First-principles data

| crystal | space group | functional | remark | highest-frequency Γ mode without LO–TO splitting [1/cm] | experiment |
|---|---|---|---|---|---|
| Co1 Li3 Mn1 Ni1 O6 | C2 | r2SCAN meta-GGA | without LO-TO splitting | 609 | - |
| covellite cupric sulfide | P63/mmc | AM05 | without LO-TO splitting | 452 | CuS (P63/mmc): highest zone-centre phonon 475 cm⁻¹ (film, Raman spectroscopy) |
| cubic cadmium(II) telluride | - | PBE0 | without LO-TO splitting | 136 | highest zone-centre phonon 141 cm⁻¹ (Raman scattering) |
| YBCO (Ba2YCu3O7) | - | optB86b-vdW | without LO-TO splitting | 577 | - |